compound & symmetry & system & measured & functional & result \\
\hline
Ge$_{2}$SiC$_{3}$ & Cmc2$_{1}$ & - & - & r2SCAN meta-GGA & electron effective mass m* 0.33 m_0 \\
HgCdV$_{4}$O$_{12}$ & P$\bar{1}$ & - & - & r2SCAN meta-GGA & density 5.43 g cm⁻³; energy relative to the most stable decomposition products 3 meV per atom; crystal binding energy relative to isolated atoms 5.19 eV atom⁻¹ \\
Ti6SbSe & Pm-3 & - & - & DFT (PBE) & density 6.00 g cm⁻³; energy relative to the most stable decomposition products 139 meV per atom; crystal binding energy relative to isolated atoms 4.99 eV atom⁻¹; density of states at the Fermi level 1.64 per eV per atom \\
HgRh$_{2}$S$_{4}$ & Fd$\bar{3}$m & - & - & r2SCAN meta-GGA & average volume per atom 19.0 Å3/atom \\
MgNi$_{3}$In$_{2}$ & P6/mmm & - & - & r2SCAN meta-GGA & electron-phonon resistivity at 300 K 11.9 μΩ-cm \\
Bi$_{2}$O$_{2}$Te & I4/mmm & - & - & HSE06 hybrid DFT & calculated energy band gap 0.35 eV \\
SrLa$_{4}$Ti$_{4}$O$_{15}$ & P$\bar{3}$c1 & (01$\bar{1}$6) slab & - & r2SCAN meta-GGA & γ$_{surf}$ 1.15 J m-2 \\
Na2BiInS4 & P2/c & - & - & r2SCAN meta-GGA & high-frequency dielectric constant ε$_{∞}$ 8.44; frequency of the lowest-lying optical mode -48 cm-1; highest zone-centre vibrational frequency including the LO shift 309 cm-1; greatest of the three principal refractive indices 3.03; mean Born effective charge Z* of indium 4.86 e \\
(POBr$_{3}$)(Br$_{2}$)$_{3}$ & P6$_{3}$ & - & - & HSE06 hybrid DFT & calculated energy band gap 3.02 eV \\
NaMgSb & P4/nmm & - & - & an independent-particle absorption spectrum (r²SCAN+rVV10, shifted to HSE06's gap) & double refraction for 589 nm light 0.167; n(589 nm) 3.43; calculated blueshift of the optical absorption onset from the electronic band gap 0.47 eV \\
CaICl & Pnma & - & - & r²SCAN+rVV10 & formation energy -2.28 eV atom⁻¹ \\
MgCdS$_{2}$ & P3m1 & - & - & HSE06 hybrid DFT & formation energy -1.17 eV atom⁻¹ \\
rutile MgF2 & P42/mnm & - & optical gap = 11.8 eV (single crystal) & PBE0 & calculated energy band gap 10.16 eV \\
double perovskite LiSr2ReO6 & Fm-3m & - & - & HSE06 hybrid DFT & calculated smallest valence-to-conduction band separation at the same k-point 3.15 eV \\
Ag$_{3}$Hg$_{2}$Ga$_{3}$Se$_{8}$ & P2 & - & - & r²SCAN+rVV10 & electron effective mass m* 0.16 m_0 \\
SrZnAsF & P4/nmm & temperature: 300 & - & Boltzmann equation in PET-MAD, on a structure that the potential relaxed and DFT didn't & relative coherence contribution to the lattice thermal conductivity at 300 K (BTE, machine-learned potential) 4 %; four-phonon scattering fraction for heat-carrying phonons at 300 K (BTE, MLIP) 7 %; MFP below which phonons contribute 50% of κ$_{lat}$ at 300 K (ML potential, BTE) 19.4 nm \\
SrZnSnSe$_{4}$ & I222 & - & - & r²SCAN+rVV10 & mean refractive index change per unit pressure 37.54 10⁻³ per GPa; highest photoelastic stress coefficient 22.38 per TPa; maximum acousto-optic figure of merit M$_{2}$ for longitudinal waves 59.79 10⁻¹⁵ s³/kg; Brillouin figure (n⁷p²/ρv)_max 1626 10⁻⁹ m² s/kg \\
SrIr$_{2}$As$_{2}$ & P3$_{2}$21 & temperature: 300, grain: 50 & - & r2SCAN meta-GGA & c-axis phonon thermal conductivity κ$_{ph}$ at T = 300 K (Boltzmann transport equation, r²SCAN meta-GGA) 4.00 W/m·K; bulk-normalised phonon thermal conductivity κ$_{ph}$/κ$_{ph}$,bulk at grain size d = 50 nm and T = 300 K (r2SCAN) 52 % \\
CsNaHfF$_{6}$ & F$\bar{4}$3m & - & - & HSE06 hybrid DFT & calculated smallest valence-to-conduction band separation at the same k-point 9.58 eV \\
zircon-type LuPO4 & I41/amd & temperature: 300 & - & r2SCAN meta-GGA & lattice thermal conductivity along the most conductive direction at 300 K (BTE, r2SCAN) 18.45 W/m·K; mean κ$_{lat}$ at 300 K with no phonon–isotope scattering (r2SCAN phonon BTE) 15.62 W/m·K; fractional four-phonon contribution to the inverse lifetime of heat-carrying phonons at 300 K from Boltzmann transport theory at the r2SCAN level 5 %; phonon mean free path at which the normalized cumulative κ$_{L}$ reaches 0.5 (BTE with r2SCAN, T = 300 K) 83.9 nm \\
LiAgBr2 & P-4m2 & - & - & a learned potential, harmonic, on a structure that the potential relaxed and DFT didn't & lowest zone-center optical phonon frequency (MLIP, imaginary shown as negative) 39 cm-1; highest Γ-point phonon frequency without LO-TO splitting (machine-learning potential) 318 cm-1; lowest phonon frequency at cell-doubling wavevectors from a machine-learning potential (negative if imaginary) 19 cm-1; frequency of the most unstable phonon mode with a machine-learned interatomic potential (negative, or 0 if all modes are stable) 0 cm-1; phonon ω$_{max}$ (MLIP) 361 cm-1; average phonon frequency from a machine-learning interatomic potential 142 cm-1 \\
Ba$_{2}$Rh$_{3}$PdH & R3m & - & - & r2SCAN meta-GGA & formation energy -0.33 eV atom⁻¹ \\
PaP & Fm$\bar{3}$m & - & - & r2SCAN meta-GGA & average volume per atom 22.1 Å3/atom \\
LiWO$_{3}$ & R3c & - & - & DFT (PBEsol) & net magnetic moment μ 0.00 Bohr magnetons per atom \\
Sr$_{3}$Rh(CN)$_{3}$ & P6$_{3}$/m & - & - & HSE06 hybrid DFT & calculated smallest valence-to-conduction band separation at the same k-point 1.81 eV \\
Ca$_{3}$(PO$_{4}$)$_{2}$ & R$\bar{3}$ & - & Ca3(PO4)2 (R-3m): highest zone-centre phonon = 1095 cm⁻¹ (powder, Raman) & a learned potential, harmonic, on a structure that the potential relaxed and DFT didn't & lowest zone-center optical phonon frequency (MLIP, imaginary shown as negative) 70 cm-1; highest Γ-point phonon frequency without LO-TO splitting (machine-learning potential) 1123 cm-1; lowest phonon frequency at cell-doubling wavevectors from a machine-learning potential (negative if imaginary) -21 cm-1; frequency of the most unstable phonon mode with a machine-learned interatomic potential (negative, or 0 if all modes are stable) -21 cm-1; phonon ω$_{max}$ (MLIP) 1236 cm-1 \\
NaLi$_{2}$Sb & Fm$\bar{3}$m & - & - & HSE06 hybrid DFT & net magnetic moment μ 0.00 Bohr magnetons per atom \\
Nowotny–Juza LiZnP & - & - & band gap = 2.04 eV (optical measurement at room temperature) & HSE06 hybrid DFT & calculated energy band gap 1.89 eV \\
ilmenite-type CdGeO$_{3}$ & - & - & - & r2SCAN meta-GGA & electron Fröhlich coupling constant α 1.10; binding energy of the large electron polaron 74.6 meV; ⟨ħω_LO⟩ 67 meV; high-frequency dielectric constant ε$_{∞}$ used in the polaron model 4.21; zero-frequency permittivity ε(0) used in polaron modelling 12.5 \\
Mg$_{2}$Cu$_{2}$GeSi & P4/nmm & - & - & r2SCAN meta-GGA & r2SCAN square-wire resistivity ρ (w = 8 nm, T = 300 K) 18.7 μΩ-cm \\
TlBiS2 & R-3m & - & - & r2SCAN meta-GGA & formation energy -0.49 eV atom⁻¹ \\
Li$_{2}$ZrTeO$_{6}$ & R3 & - & band gap = 4.06 eV & HSE06 hybrid DFT & calculated energy band gap 4.86 eV \\